r2SCAN predicts that the Cu-Ni compound Cu<sub>2</sub>Ni [Cmcm] (on the lattice of Cu2Al) has a computed band gap of 0.00 eV. r2SCAN predicts that the Lu-Co-Rh-Ni compound Lu<sub>6</sub>CoRhNi<sub>4</sub> [I4/mmm] has a computed band gap of 0.00 eV. r2SCAN predicts that NiZrO3 [R-3] (+0.5% biaxial strain in the (10-10) plane) has a computed band gap of 2.67 eV. PBEsol gives wurtzite ZnSe (+1% uniaxial strain along [1-100]) a computed band gap of 1.25 eV. In the lab, unstrained ZnSe (wurtzite, P63mc) shows a band gap of 2.8 eV (300 K, direct). r2SCAN0+SOC predicts that Pb<sub>3</sub>ZnS<sub>4</sub> (lead zinc sulfide) [Amm2] (remark: doubtful: the k-points may have missed a band edge, or a crossing of bands) has a computed band gap of 1.80 eV. rVV10 gives TeS<sub>2</sub> [C2] (+4.5% shear strain between [001] and [010]) (remark: doubtful: it relaxed to a cell whose proportions differ from the given one's by over 8%) a computed band gap of 0.89 eV. HISS gives Zn4Au4Y2CaSr [C2/m] (-1.2% equibiaxial strain in (001)) a computed band gap of 0.00 eV. DD-RSH-CAM gives SrLu<sub>2</sub>O<sub>4</sub> (strontium lutetium oxide) [Fd-3m] a computed band gap of 6.55 eV. PBEsol+DMFT predicts that CrSi2-type NbGe<sub>2</sub> has a computed band gap of 0.00 eV. Experimentally, NbGe2 (P6222) has a band gap of 0 eV (a metal, no gap). TASK predicts that ZnO (zinc oxide) (-1.5% biaxial strain in the (10-10) plane) has a computed band gap of 2.12 eV. In experiments on unstrained ZnO (wurtzite, P63mc), the band gap is 3.37 eV. evGW0@PBEsol predicts that Cs2K2OIBr [I4mm] (on the lattice of Cs2Rb2OIBr) has a computed band gap of 3.07 eV. HSE06 predicts that YAlN<sub>2</sub> (yttrium aluminum nitride) [P3m1] (-3% uniaxial strain along [1-100]) has a computed band gap of 2.84 eV. r2SCAN-L gives ZrTiAg [P4/nmm] a computed band gap of 0.00 eV. HISS predicts that HfZrNiS<sub>4</sub> (hafnium zirconium nickel sulfide) [Cm] (+1% biaxial strain in the (001) plane) has a computed band gap of 1.24 eV. PBEsol gives Li [Im-3m] (+2.4% uniaxial strain along [001], other dimensions held) a computed band gap of 0.00 eV. In the lab, unstrained Li (bcc, Im-3m) shows a band gap of 0 eV (a metal, no gap). vdW-DF-C09 gives MgZnO<sub>2</sub> (magnesium zinc oxide) [P-4m2] a computed band gap of 1.78 eV. Experimentally, Mg0.5Zn0.5O (alloy) has a band gap of 4.5 eV (film, metastable solid solution). GW (G0W0 from HSE06) predicts that KInC<sub>2</sub>O<sub>6</sub> [R-3] has a computed band gap of 7.06 eV. SG4 predicts that NaRb<sub>2</sub>TlCl<sub>6</sub> (sodium rubidium thallium chloride) [R-3] has a computed band gap of 2.21 eV. PBEsol gives In<sub>6</sub>GaSbAs<sub>6</sub> [R3m] a computed band gap of 0.00 eV. OFR2 gives the Y-Pd-Al compound YPd<sub>2</sub>Al [P6<sub>3</sub>/mmc] (+2.25% shear strain between [11-20] and [1-100]) a computed band gap of 0.00 eV. DD-RSH-CAM gives CuAlSnS4 [I-4] a computed band gap of 3.11 eV. revTPSS predicts that Mg<sub>2</sub>Zn<sub>2</sub>S<sub>3</sub>Te [Amm2] (at 4 GPa) has a computed band gap of 1.28 eV. r2SCAN gives Cu<sub>4</sub>Zn<sub>2</sub>Si<sub>2</sub>Se<sub>5</sub>S<sub>3</sub> [P1] (+6.75% shear strain between [001] and [100]) a computed band gap of 1.23 eV. HSE06 predicts that zinc blende SrO has a computed band gap of 3.87 eV. Experimentally, SrO (Fm-3m) has a band gap of 5.7 eV. PBEsol+DMFT predicts that CoPt2Al4 [R-3m] has a computed band gap of 0.00 eV. r2SCAN gives Ba<sub>2</sub>AgAuO<sub>4</sub> (barium silver gold oxide) [C2/m] (on the lattice of Sr2AgAuO4) a computed band gap of 1.41 eV. HLE16 gives Ag<sub>2</sub>ZnSiS<sub>3</sub>Se [Cm] (on the lattice of Ag2CdSiS3Se) a computed band gap of 1.84 eV. r2SCAN+D3(BJ) predicts that SiP [R3m] (at 4 GPa) has a computed band gap of 0.00 eV. Experiment gives SiP (Cmc21) at ambient pressure a band gap of 1.71 eV. r2SCAN+rVV10 predicts that MgZn<sub>4</sub>Se<sub>3</sub>Te<sub>2</sub> [R3m] (+2% biaxial strain in the (0001) plane, other dimensions held) has a computed band gap of 1.08 eV. HISS+SOC gives Pb4S2SeTe [P4mm] (+3% uniaxial strain along [100]) (remark: doubtful: the gap is so narrow that the bands may be crossed or inverted) a computed band gap of 0.03 eV. HISS predicts that rock salt InAs [Fm-3m] (-1.5% uniaxial strain along [110]) has a computed band gap of 0.00 eV. Experiment gives unstrained InAs (F-43m) a band gap of 0.35 eV (bulk). LDA predicts that LaCoH<sub>6</sub> (lanthanum cobalt hydride) [R-3m] (-1.5% biaxial strain in the (0001) plane) has a computed band gap of 1.57 eV.